When CaVAsO₆ (Cm) (ε_biax = +1% in the (001) plane) is calculated with DFT-PBEsol, the theoretical band-gap energy is 2.24 eV.
When rock salt LaBi is calculated with DFT (LDA), the theoretical band-gap energy is 0.00 eV. When LaBi (Fm-3m) is measured, the band gap is 0 eV (NaCl type, a metal, no gap).
We ran DFT-PBEsol on wurtzite CdS (ε_biax = +2.4% in the (11-20) plane) and found that its theoretical band-gap energy is 0.89 eV. Measurements on unstrained CdS (greenockite, P63mc) find a band gap of 2.4 eV.
We ran DFT (LDA) on a sheet of Ti2S3Se (-2% uniaxial strain along a shortest lattice vector) (remark: doubtful: the gap is so narrow that the bands may be crossed or inverted) and found that its theoretical band-gap energy is 0.02 eV.
We ran rev-vdW-DF2 on ordered MoS₀.₂₅Te₁.₇₅ (Pm) (shear strain of +2.4% between the [100] and [001] directions) and found that its theoretical band-gap energy is 0.54 eV.
We ran PBE+D3(BJ) on K₃GaTe₃ (P2₁/c) and found that its theoretical band-gap energy is 1.68 eV.
When Ta (Im-3m) is calculated with revPBE+SOC, the theoretical band-gap energy is 0.00 eV. As measured, Ta (Im-3m) has a band gap of 0 eV (a metal, no gap).
We ran DFT-PBEsol on double perovskite Ba2NiMoO6 (Fm-3m) (remark: not the ground state) and found that its theoretical band-gap energy is 0.90 eV.
We ran r2SCAN+D4 on AlBP₂ (P-3m1) (at a pressure of 1.5 GPa) and found that its theoretical band-gap energy is 0.00 eV.
When vacancy-ordered double perovskite Cs₂TiCl₆ is calculated with PBE0, the theoretical band-gap energy is 4.39 eV. As measured, Cs2TiCl6 (Fm-3m) has an optical gap of 2.54 eV (film, optical absorption onset).
When anatase-type SnO2 (I41/amd) is calculated with DFT-PBEsol, the theoretical band-gap energy is 1.53 eV. As measured, SnO2 (P42/mnm) has a band gap of 3.6 eV (n-type).
When Lu2Ru3Si5 (Ibam) is calculated with DFT-HSE06, the theoretical band-gap energy is 0.00 eV.
We ran HSE06@PBE on ordered In₀.₅GaAl₀.₅S₃ (Cm) and found that its theoretical band-gap energy is 2.03 eV.
When Sr2HfRuO6 (C2/m) (+2% biaxial strain in the (001) plane) is calculated with DFT-PBE, the theoretical band-gap energy is 0.00 eV.
When SnGeSi4N8 (Pm) (-1.5% biaxial strain in the (001) plane) is calculated with HSE06@PBE, the theoretical band-gap energy is 4.10 eV.
We ran GW (G₀W₀@PBEsol) on CaHfO₂S (P4/mmm) (at a pressure of 3 GPa) and found that its theoretical band-gap energy is 3.60 eV.